First-principles data

hybrid DFT (HSE06) gives VRu3O8 (Immm) (remark: doubtful: it includes the strain energy of another functional's geometry) a formation energy from the elements of -1.3 eV per atom.
r²SCAN+D3(BJ) gives TaVPt<sub>6</sub> (Cmmm) (+2.4% biaxial strain in the (001) plane) a magnetic moment of 0.2 μB per atom.
hybrid DFT (HSE06) gives Hg<sub>2</sub>InAlI<sub>4</sub> (P1) (+2.25% biaxial strain in the (001) plane, other dimensions held) a theoretical smallest direct gap of 3.008 eV.
MACE-MPA-0 (machine-learned potential) predicts that Al2PtPd (P4/mmm) (remark: without LO-TO splitting) has a highest optical phonon frequency at Γ of 325 cm^-1.
r²SCAN+rVV10 predicts that PtSe<sub>6</sub>Br<sub>2</sub> (P-1) has an average volume per atom of 27 Å^3/atom.
DFT-PBEsol predicts that Be2CdZn3Te6 (P3m1) (+3% shear strain between [1-100] and [11-20]) has a frequency of the lowest Γ-point optical mode (negative values denote imaginary frequencies) of 24.45 cm^-1.
r²SCAN+SOC predicts that LaCuS2 (P3m1) (+1.5% shear strain between [0001] and [1-100]) has a ΔE vs. the undeformed cell of 0.346 meV per atom and a σ<sub>shear</sub> of 0.330 GPa.
hybrid DFT (HSE06) predicts that Rb4H4TeS3 (Cm) has an average volume per atom of 27 Å^3/atom.
DFT (r2SCAN) predicts that In3Ga2P3Sb2 (R3m) (+1% uniaxial strain along [1-100]) has a mean strain normal to the load axis of -0.240 %.
hybrid DFT (HSE06) gives TiIrRuGe (I-4m2) an elastic Debye temperature θ<sub>D</sub> of 423.3 K.
PET-OMat-S (machine-learned potential) gives In<sub>4</sub>GaBP<sub>6</sub> (C222) a formation energy from the elements of -0.1 eV per atom.
DFT (LDA) predicts that Ga<sub>2</sub>AlN<sub>3</sub> (I-4m2) has a theoretical band gap of 2.6 eV. In the lab, Ga2AlN3 (alloy, P63mc) shows a band gap of 4.09 eV (film, photoluminescence peak).
rev-vdW-DF2 gives Cu2SnTe3 (Imm2) a DOS near E<sub>F</sub> (about ±0.2 eV) of 0.236 states/eV per atom.
hybrid DFT (HSE06) gives Li3ReO4 (I-42m) a formation energy from the elements of -1.8 eV per atom.
DFT-PBEsol gives Zr<sub>4</sub>AgGa (I422) (-2.4% uniaxial strain along [100]) a frequency of the lowest Γ-point optical mode (negative values denote imaginary frequencies) of 92.23 cm^-1.
hybrid DFT (HSE06) gives ScTi<sub>2</sub>N<sub>3</sub> (P-3m1) (remark: without LO-TO splitting) a highest optical phonon frequency at Γ of 588 cm^-1.
DFT (r2SCAN) predicts that Ta<sub>2</sub>RhAl<sub>3</sub> (P6<sub>3</sub>/mmc) has a formation energy from the elements of -0.6 eV per atom.
hybrid DFT (HSE06) gives Ca<sub>2</sub>Cu<sub>4</sub>Te<sub>3</sub>Se (Cm) (at 3 GPa) a frequency of the lowest Γ-point optical mode (negative values denote imaginary frequencies) of 40.70 cm^-1.
DFT-PBEsol gives AgAlSnS<sub>4</sub> (I-4) an average volume per atom of 23 Å^3/atom.
DFT-PBEsol predicts that SrGeSSe (P4/mmm) has an electron effective mass m* of 0.17 m_e.
DFT (r2SCAN) predicts that Hf<sub>4</sub>Si<sub>3</sub>Ge (Pm) has a formation energy from the elements of -0.8 eV per atom.
optB88-vdW gives HfPtPdCu (I-4m2) a DOS near E<sub>F</sub> (about ±0.2 eV) of 0.382 states/eV per atom and an average Fermi velocity of 5.385 10⁵ m/s.
DFT (r2SCAN) gives Cu2IrHg (P4/mmm) a frequency of the lowest Γ-point optical mode (negative values denote imaginary frequencies) of 92.93 cm^-1.
vdW-DF-cx predicts that Ag<sub>4</sub>ZnCuAl<sub>2</sub> (Cmmm) has a DOS near E<sub>F</sub> (about ±0.2 eV) of 0.226 states/eV per atom.
r²SCANh gives Sr2MnZnO2S2 (Cm) a largest atomic spin magnetic moment of 4.009 Bohr magnetons.
BEEF-vdW predicts that Pb<sub>2</sub>CdSnS<sub>4</sub> (Pmm2) has an average volume per atom of 26 Å^3/atom.
hybrid DFT (HSE06) predicts that ScCa2BiO6 (R3) (+3.38% shear strain between [0001] and [11-20]) has a theoretical band gap of 3.8 eV.
hybrid DFT (HSE06) predicts that MgY3O (Pm-3m) has a B<sub>0</sub> of 74 GPa.
RPA@r²SCAN predicts that PdGeF<sub>6</sub> (R-3m) (remark: doubtful: it includes the strain energy of another functional's geometry) has a formation energy from the elements of -1.4 eV per atom.
WC gives MoIr<sub>5</sub> (Cmmm) (on the lattice of CrIr5) a DOS near E<sub>F</sub> (about ±0.2 eV) of 0.708 states/eV per atom.
DFT (r2SCAN) predicts that Cu<sub>3</sub>SbTe<sub>2</sub>S<sub>2</sub> (Cmm2) has an average volume per atom of 24 Å^3/atom.
MS2 predicts that MgZnO<sub>2</sub> (P-4m2) (-4.5% biaxial strain in the (001) plane) has a ΔE vs. the undeformed cell of 17.32 meV per atom and a mean in-plane stress σ<sub>∥</sub> (positive = tensile) of -5.654 GPa.